antiperovskite Mn4N [Pm-3m], +1% uniaxial strain along [001]
functional: PET-OMat-S (machine-learned potential)
lowest optical phonon at the zone centre (negative if imaginary): 77.85 cm⁻¹

AuAs [P21/m], on the lattice of AuSb
functional: WC
density of states within about 0.2 eV of the Fermi level: 0.443 states/eV per atom
mean Fermi velocity: 6.851 10⁵ m/s

tetragonal SrTaNO2 [P4mm]
functional: r²SCAN
volume: 14 Å³/atom

Hf2FeCoAl8 [I4/mmm]
functional: MS0
volume: 15 Å³/atom

rhombohedral Sc2MoAl3 [R-3m]
functional: GGA-PBEsol
remark: without LO-TO splitting
highest zone-center phonon frequency: 454 cm-1

monoclinic Ba3NF3 [P21/m]
functional: PET-MAD-S 1.6 (machine-learned potential)
bulk modulus: 46 GPa

V2MoO8 [Cmm2], -2.25% uniaxial strain along [010]
functional: MACE-MPA-0 (machine-learned potential)
volume: 14 Å³/atom
experimental value: unstrained V2MoO8 (Cmm2): volume = 13.18 Å³/atom (diffraction)

cubic Lu3SnC [Pm-3m]
functional: PBEsol+SOC
remark: doubtful: it includes the strain energy of another functional's geometry
formation energy: -0.7 eV/atom

hexagonal TiAg3 [P63/mmc], +2% (0001) biaxial strain
functional: GGA-PBEsol
net magnetic moment: 0.2 μB/atom

rhombohedral ordered GaP0.2As0.2Sb0.6 [R3m], uniaxial [11-20] strain of +1%
functional: GGA-PBEsol
remark: without LO-TO splitting
highest zone-center phonon frequency: 337 cm-1

monoclinic Ti6LiZn2Sn3 [C2/m]
functional: GGA-PBEsol
longitudinal speed of sound in a polycrystal: 5.414 km/s
transverse speed of sound in a polycrystal: 3.040 km/s
elastic Debye temperature: 394.0 K

cubic Rb3BiSe4 [I-43m]
functional: PET-OMAD-S (machine-learned potential)
remark: without LO-TO splitting
highest zone-center phonon frequency: 197 cm-1

Y2TeS [R3m]
functional: r²SCAN
remark: without LO-TO splitting
highest zone-center phonon frequency: 300 cm-1

tetragonal Sr2PtSe [P4/mmm]
functional: GGA-PBEsol
remark: doubtful
mean electronic relative permittivity: 8.578
mean lattice thermal conductivity at 300 K: 5.103 W/(m K)
lattice thermal conductivity across the c axis at 300 K: 5.251 W/(m K)
lattice thermal conductivity along the c axis at 300 K: 4.806 W/(m K)
mean lattice thermal conductivity at 300 K with a single isotope of each element: 5.188 W/(m K)
long-wavelength refractive index (mean over directions): 2.929

trigonal ordered CdS0.75Se0.25 [P3m1]
functional: GGA-PBEsol
remark: without LO-TO splitting
highest zone-center phonon frequency: 292 cm-1

orthorhombic FeAs2O [Pmc21], uniaxial [100] strain of -1.2%
functional: HSE06+D3(BJ)
largest spin moment on one atom: 3.507 μB